When InSiTe3 in P-31m (uniaxial strain ∥ [1-100]: -1.6%) is calculated with HSE06+D3, the mean transverse strain is 0.366 %. When AgIn2 (I4/mcm) is measured, the volume is 22.17 Å³/atom (diffraction). When phi-AgIn2 in I4/mcm is calculated with HSE06 hybrid DFT, the volume is 22.7 Å³ per atom. When Zr2AuGa in Cmmm is calculated with PET-OMat-S (machine-learned potential), the lowest optical phonon at the zone centre (negative if imaginary) is 52.58 cm⁻¹. We ran GGA-PBEsol on Mg2WO5 in Cmcm and found that its mean electronic relative permittivity is 4.177 and its long-wavelength refractive index (mean over directions) is 2.044. When ordered Si0.5Ge0.5O2 in I-4m2 is calculated with r2SCAN meta-GGA, the formation energy is -2.24 eV per atom. We ran PET-MAD-S 1.6 (machine-learned potential) on Mg2Sc2Pt3 in R-3m and found that its volume is 18.6 Å³ per atom. When Mo2CuC in P63/mmc is calculated with r2SCAN meta-GGA, the density of states within about 0.2 eV of the Fermi level is 0.493 states/eV per atom. When YLuO3 in Pnma (+1.5% isotropic strain within the (001) plane) is calculated with PET-OMAD-S+D3(BJ) (machine-learned potential), the volume is 13.3 Å³ per atom.